Crystal	Symmetry	Case	Theory	Remark	Result	expt.
Na3AsSe4	P-42_1c	-	revTPSS	doubtful: it includes the strain energy of another functional's geometry	formation energy -0.76 eV per atom	-
ordered Ge0.25Si0.75O2	Immm	neutral silicon monovacancy (site 1 of 2), 48 atoms/cell	GGA-PBEsol	doubtful: the moment doesn't fit the electron count, so bands are partly filled on this k-mesh	net spin moment of the cell 3.169 μB; largest spin moment on one atom 0.413 μB	-
isoferroplatinum (Pt3Fe)	-	substitutional ruthenium impurity at the iron site, dopant: Ru, 12.5%	revPBE	not the ground state; doubtful	density of states within about 0.4 eV of the Fermi level 1.016 states/eV per atom; spin polarisation near the Fermi level -29.48 %; net spin moment of the cell 28.67 μB; largest spin moment on one atom 3.387 μB	-
Ti2CGe MAX phase	P63/mmc	Si substituting for C, 12.5% Si	r²SCAN	-	lattice constant a 3.134 Å; lattice constant c 12.96 Å; mean distance from the doped site to its 6 nearest neighbours 2.316 Å; change in volume per atom 3.381 %	-
L10 NiFe	-	(110) face, 7.0 Å slab	r²SCAN	-	work function 4.63 eV	-
GaAl2P3	Imm2	(100) face, 3.9 Å slab	WC	-	electron affinity 3.81 eV	-
In2GaTe3	P-3m1	-	r²SCAN	-	lattice constant a 4.326 Å; lattice constant c 10.61 Å	-
BaSrMgTeO6	F-43m	neutral magnesium self-interstitial, 40-atom supercell, elemental reference states	SevenNet-l3i5 (machine-learned potential)	-	formation energy 2.60 eV	-
hafnium oxide	-	(100) film, ca. 7 Å thick	BLYP	-	electron affinity 1.95 eV	-
MoTaS4	P-6m2	neutral interstitial hydrogen atom, 24-atom supercell, elemental reference states	optB88-vdW	doubtful: it includes the strain energy of another functional's geometry	formation energy -0.55 eV	-
barium zinc oxysulfide	Cmcm	-	GGA-PBEsol	-	computed widest gap near the Fermi level 2.151 eV; computed gap between filled and empty levels 2.151 eV	band gap 3.9 eV (powder, diffuse reflectance)
ordered GaP0.5As0.25Sb0.25	R3m	substitutional silicon impurity at the arsenic site, 1 out of 4	GGA-PBE	doubtful: it includes the strain energy of another functional's geometry	substitution energy 0.84 eV	-
VMoGe4	P2_1/m	-	GGA-PBEsol	-	formation energy -0.24 eV per atom	-
ScCu3In2O6	C2/m	neutral copper monovacancy (site 1 of 2), 36-atom supercell, elemental reference states	GGA-PBEsol	-	formation energy 1.14 eV	-
MgAl2Se4	Fd-3m	-	r²SCAN	-	computed band gap 2.21 eV	-
La3LuO6	P3m1	(11-20) face, 3.9 Å slab	GGA-PBE	-	surface energy 0.81 J/m²	-
titanium disulfide	P-3m1	sheet, 3-layer stack	PBE+D3(BJ)	-	mean distance to the nearest neighbour 2.410 Å; height between the outermost atoms 14.02 Å; mean spacing of the layers 5.574 Å	-
BaGa2	P4/nmm	substitutional cadmium impurity at the gallium site (site 2 of 2), 1 out of 16	GGA-PBEsol	-	density of states within about 0.4 eV of the Fermi level 0.357 states/eV per atom	-
1T-hafnium diselenide	P-3m1	sheet, 1 monolayer	PBE0@PBE	-	computed band gap 1.99 eV	bulk HfSe2 (P-3m1): band gap 1.31 eV (20 K, transmittance and thermoreflectance)
ordered CdS0.5Se0.5	P3m1	-	HSE	-	computed widest gap near the Fermi level 1.846 eV; computed gap between filled and empty levels 1.846 eV	-
NiNbO4	P2/c	(001) face, 5.0 Å slab	r2SCAN+rVV10	doubtful: it includes the strain energy of another functional's geometry	surface energy 1.34 J/m²	-
In4AlGaP4As2	C222	-	LDA	-	bulk modulus 72 GPa	-
ordered Mg0.5Hg0.25Zn0.25O	Pmmm	substitutional antimony impurity at the magnesium site (site 1 of 2), 25% Sb-doped, under +1% (100) epitaxial strain	optB88-vdW	-	density of states within about 0.4 eV of the Fermi level 0.135 states/eV per atom	-
stishovite (SiO2)	P42/mnm	P substituting for O, 1 in 16	GGA-PBEsol	-	substitution energy 9.80 eV	-
ordered Ga0.2Al0.8P	Cm	neutral gallium antisite on the aluminum site (site 3 of 4), 30 atoms/cell	GGA-PBE	-	computed widest gap near the Fermi level 1.597 eV; computed gap between filled and empty levels 1.597 eV	-
4H(b)-tantalum diselenide	-	substitutional arsenic impurity at the selenium site (site 1 of 2), 1 out of 24	PBE+D3(BJ)	-	lattice constant a 3.433 Å; lattice constant c 24.41 Å; mean distance from the doped site to its 3 nearest neighbours 2.583 Å; change in volume per atom -0.450 %	-
ordered AlP0.25As0.75	Amm2	substitutional carbon impurity at the arsenic site (site 2 of 2), dopant: C, 16.7%	GGA-PBEsol	-	lattice constant a 3.874 Å; lattice constant b 7.706 Å; lattice constant c 10.96 Å; mean distance from the doped site to its 4 nearest neighbours 2.018 Å; change in volume per atom -7.981 %	-
ordered AlAs0.5Sb0.5	P1	neutral antimony antisite on the aluminum site (site 4 of 6), 24 atoms/cell	GGA-PBEsol	-	mean outward shift of the defect site's first shell of neighbours 0.233 Å; largest shift of a host atom 0.771 Å	-
BiSb3S3Te3	Cm	sheet, 2-layer stack	LDA	doubtful: the gap is so narrow that the bands may be inverted	hole mass (harmonic mean over directions) 0.525 m_e	-
BaPtGe	P2_13	-	GGA-PBE	-	lattice constant a 6.849 Å; density 8.374 g/cm³; mean distance to the nearest neighbour 2.727 Å; shortest distance between two atoms 2.465 Å	a = 6.747 Å (diffraction)
BaFe2PAs	I4mm	(100) surface, 5.8 Å film	GGA-PBEsol	doubtful	mean distance to the nearest neighbour 2.393 Å; distance between the film's outermost nuclei 4.302 Å; shortest distance between two atoms 2.087 Å	-
GeSi3	R3m	-	SevenNet-l3i5 (machine-learned potential)	-	formation energy 0.01 eV per atom	-